compound; space group; case; method; remark; result; measured
HfZr2Li3; I4/mmm; -; DFT (r2SCAN); -; density of states within about 0.4 eV of the Fermi energy 0.974 states/eV per atom; -
Zn2In2GaGe; P1; -; DFT (PBEsol); -; cell volume per atom 19.5 Å^3/atom; -
AgCuAl2S4; I-42m; -; DFT (r2SCAN); -; electron effective mass m* 0.25 mₑ; -
ordered Mg0.25Cd0.75Se; C2/m; -; DFT (PBEsol); -; density of states within about 0.2 eV of the Fermi energy 0.148 states/eV per atom; -
TaZnGa2; P4/mmm; -; hybrid DFT (HSE06); -; theoretical E_gap 0.00 eV; -
TiMo2Ge2; P4/mbm; -; DFT (PBEsol); -; density of states within about 0.2 eV of the Fermi energy 0.759 states/eV per atom; -
C32H22Br2O2; P-1; external pressure of 2 GPa; r²SCAN+D3(BJ); without LO-TO splitting; top zone-centre optical mode 3237 cm-1; -
Y2Mn3CoSi4; P-4m2; -; PET-OMat-S (machine-learned potential); -; bulk elastic modulus 125 GPa; -
GdCdAsO; P4/nmm; -2.4% (001) biaxial strain; hybrid DFT (HSE06); -; magnetic moment 1.75 μ_B/atom; -
In3Se2S; P3m1; external pressure of 6 GPa; optB88-vdW; -; theoretical direct band gap 0.718 eV; -
CSe2; P42/mnm; at 2 GPa, started as P41212; DFT-LDA; -; cell volume per atom 24.1 Å^3/atom; -
Ba2ZnO3; Immm; +2% [100] uniaxial strain; DFT (r2SCAN); -; electron effective mass m* 0.62 mₑ; -
Sr8TiRuO12; R-3; -; MACE-MPA-0 (machine-learned potential); -; bulk elastic modulus 94 GPa; -
H4Hg2N2BrCl; Pmm2; +2.4% biaxial strain in the (001) plane, other dimensions held; hybrid DFT (HSE06); -; theoretical E_gap 3.35 eV; -
Al5Sb3Se3; Pmm2; +0.8% [010] uniaxial strain; r²SCAN+D4; -; theoretical direct band gap 1.161 eV; -
Pb3Cd2S3Te2; R3m; +3% [1-100] uniaxial strain; DFT (r2SCAN); -; theoretical E_gap 0.88 eV; -
Pt4Cd3Al; I4/mmm; at the lattice parameters of Pt4Zn3Al; DFT (PBEsol); -; "C33 421.3 GPa; C44 147.7 GPa; Poisson's ratio from the Hill-averaged bulk and shear moduli 0.364; longitudinal sound velocity vl (polycrystalline) 5.312 km s⁻¹; transverse sound velocity vt of the polycrystalline aggregate 2.453 km s⁻¹; Debye temperature from elastic constants 341.2 K"; -
MoCr3Al2C2; P3m1; -; DFT (PBEsol); -; cell volume per atom 11.4 Å^3/atom; -
V2Se3; P-31c; on the lattice of Cr2Se3; MS1; -; "density of states within about 0.4 eV of the Fermi energy 0.338 states/eV per atom; spin polarization ratio near the Fermi energy 96.78 %; maximum local spin moment 2.060 μ_B"; -
AgBiS; P1; external pressure of 2 GPa; DFT (r2SCAN); -; cell volume per atom 25.1 Å^3/atom; -
Zr4GaCdC2; P-6m2; -; hybrid DFT (HSE06); -; theoretical E_gap 0.00 eV; -
TiNi4Au; F-43m; at 10 GPa; vdW-DF3-opt2; -; theoretical E_gap 0.00 eV; -
CdZn4Se4Te; R3m; -1% (0001) biaxial strain; hybrid DFT (HSE06); -; "theoretical direct band gap 0.633 eV; energy relative to the unstrained structure 1.947 meV/atom; avg. in-plane stress (+ = tension) -1.113 GPa"; -
chalcopyrite silver gallium selenide; I-42d; external pressure of 4 GPa; WC; -; cell volume per atom 23.3 Å^3/atom; AgGaSe2 (I-42d) at ambient pressure: volume = 24.26 Å³/atom (diffraction)
ditantalum boride (Ta2B); I4/mcm; +4.5% (001) biaxial strain; DFT (r2SCAN); doubtful: two programs disagree under PBEsol; absorption index k at 589 nm 2.736; -
Sn2Cd2S3Se; P4/mmm; -; DFT (r2SCAN); -; ΔHf -0.51 eV per atom; -
LuNb2Al4; I4/mmm; -; optB88-vdW; -; ΔHf -0.42 eV per atom; -
boron antimonide (BSb); P42/mnm; -; DFT (PBEsol); -; electron effective mass m* 0.36 mₑ; -
copper(I) vanadate (Cu3VO4); I-42m; -; r²SCANh; -; theoretical E_gap 1.32 eV; optical gap = 1.17 eV (roughly, at an unstated temperature, by diffuse reflectance, on a powder)
In3Cu2Co2Sb3; P3m1; -; DFT-LDA; -; density of states within about 0.2 eV of the Fermi energy 0.509 states/eV per atom; -
InAlPAs; Cm; -; DFT (r2SCAN); -; theoretical direct band gap 1.577 eV; -
CsNa2Bi; Fm-3m; -; DFT-LDA; without LO-TO splitting; top zone-centre optical mode 128 cm-1; -